Calculated properties

intermetallic Fe₄Co₃Mn (Cmmm) by r2SCAN -> DOS near EF (about ±0.2 eV) 0.436 states/eV per atom, spin polarisation near the Fermi level -34.33 %, maximum site-projected spin moment 3.209 μ_B
ZrTiS4 (P-3m1), +3.6% shear strain between [0001] and [1-100] by optB88-vdW -> softest optical mode frequency at q = 0 (negative if unstable) -68.87 cm^-1
Ge₃C (P3m1) by PBEsol -> lattice parameter a 3.598 Å, unit cell dimension c 12.16 Å, ρ_calc 5.599 g/cm³, ⟨dNN⟩ 2.117 Å, smallest first-neighbour distance of germanium 1.981 Å, distance from germanium to the furthest atom in its first coordination sphere 2.455 Å
ordered Ba₀.₅Sr₀.₅Hf₀.₅Ti₀.₅O₃ (Pmmm) by r2SCAN -> electron band mass 0.71 m₀
barium silver tin selenide BaAg₂SnSe₄ (I222), -1.5% uniaxial strain along [001] by PBEsol -> volume 27.0 A^3/atom; vs measured: unstrained BaAg2SnSe4 (I222): volume = 27.81 Å³/atom (298 K, diffraction)
Li₂Be₂CTe (P4mm), at 10 GPa by PBE (remark: doubtful) -> lattice parameter a 3.289 Å, unit cell dimension c 6.347 Å, ⟨dNN⟩ 2.063 Å, smallest first-neighbour distance of carbon 1.772 Å, distance from carbon to the furthest atom in its first coordination sphere 1.772 Å
sodium yttrium zirconium oxide NaYZr₂O₆ (Amm2), started as Amm2 by optB88-vdW (remark: doubtful: it includes the strain energy of another functional's geometry) -> ΔEf -3.45 eV/atom
ordered Cd₀.₂₅Mg₀.₇₅S₀.₇₅Se₀.₂₅ (P3m1) by PBEsol -> electron band mass 0.21 m₀